HSE06 predicts that CsInO2 in #122 has a calculated least direct gap of 3.37 eV. HSE06 predicts that InBr in #141 has a calculated least direct gap of 1.63 eV. As measured, InBr (Cmcm) has a smallest direct gap of 2.33 eV (2 K, polarised reflection). HSE06 gives CsZnSb2 in P21/c a calculated least direct gap of 1.22 eV. HSE06 predicts that Li2CdGeTe4 in #82 has a calculated least direct gap of 2.05 eV. HSE06 gives Lu4Nb2O11 in #155 a calculated least direct gap of 5.65 eV. r2SCAN gives Th2Si(P2O7)3 in #2 a calculated least direct gap of 5.65 eV. r2SCAN gives Li2CaN2 in I4/mmm a calculated least direct gap of 2.00 eV. HSE06 predicts that Ag2WO4 in P31m has a calculated least direct gap of 3.58 eV. As measured, Ag2WO4 (Fd-3m) has a band gap of 3.21 eV (powder, diffuse reflectance). HSE06 gives BaTiPoO6 in #149 a calculated least direct gap of 2.93 eV, a density of 5.70 g/cm³ and an energy above competing phases of 55 meV/atom. HSE06 predicts that ZrSiO4 in I41/amd has a calculated least direct gap of 6.73 eV. HSE06 predicts that PdZr2Se2S2 in #6 has a calculated least direct gap of 1.17 eV. HSE06+D3 predicts that Tl2O in P-3m1 has a calculated least direct gap of 1.04 eV, a density of 10.69 g/cm³ and an energy above competing phases of -44 meV/atom. When Tl2O (rhombohedral, R-3m) is measured, the density is 10.36 g/cm³. HSE06 predicts that NaLiS in #129 has a calculated least direct gap of 4.20 eV, a density of 1.97 g/cm³ and an energy above competing phases of -8 meV/atom. HSE06 predicts that B2 CsF has a calculated least direct gap of 7.99 eV. HSE06 predicts that elpasolite K2NaScF6 in Fm-3m has a calculated least direct gap of 9.18 eV. r2SCAN gives Zn2Si2O3(PO4)2 in P1 a calculated least direct gap of 5.48 eV. HSE06 gives NaMgF3 in I4/mcm a calculated least direct gap of 8.86 eV. vdW-DF-cx gives SrPbS2 in #166 a calculated least direct gap of 1.73 eV. HSE06 predicts that LiCaAs in #62 has a calculated least direct gap of 1.81 eV. r2SCAN+rVV10 gives Ti2WS8 in #6 a calculated least direct gap of 0.36 eV. r2SCAN+D4 predicts that HgTaO3 in #162 has a calculated least direct gap of 2.79 eV. HSE06 predicts that CeThO4 in #123 has a calculated least direct gap of 3.37 eV. HSE06 predicts that hexagonal BaTiS3 in #194 has a calculated least direct gap of 0.18 eV, a density of 4.03 g/cm³ and an energy above competing phases of 14 meV/atom. In the lab, it shows a band gap of 0.27 eV (lowest infrared absorption edge). HSE06 gives SiTeS in #9 a calculated least direct gap of 2.84 eV. HSE06 gives ZnGeAsP in #24 a calculated least direct gap of 1.63 eV, a density of 4.73 g/cm³ and an energy above competing phases of 7 meV/atom. HSE06 gives beta-TeO2 a calculated least direct gap of 3.29 eV and a calculated band gap with spin-orbit coupling of 3.21 eV. When TeO2 (Pbca) is measured, the optical gap is 3.7 eV (optical absorption). HSE06 gives Na2HgI4 in #115 a calculated least direct gap of 2.46 eV, a density of 4.45 g/cm³ and an energy above competing phases of 26 meV/atom. HSE06 gives ThTiO4 in #14 a calculated least direct gap of 4.75 eV. HSE06 gives BaTeO3 in R3m a calculated least direct gap of 2.90 eV. Experiment gives BaTeO3 (P21/m) a smallest direct gap of 3.8 eV (powder, diffuse reflectance). HSE06 predicts that CeTh2O4Se2 in #139 has a calculated least direct gap of 0.87 eV. HSE06 predicts that CeZr2O6 in #71 has a calculated least direct gap of 3.85 eV. HSE06 predicts that Rb3Ta3O6(BO3)2 in P-62m has a calculated least direct gap of 4.37 eV and a calculated band gap with spin-orbit coupling of 4.14 eV.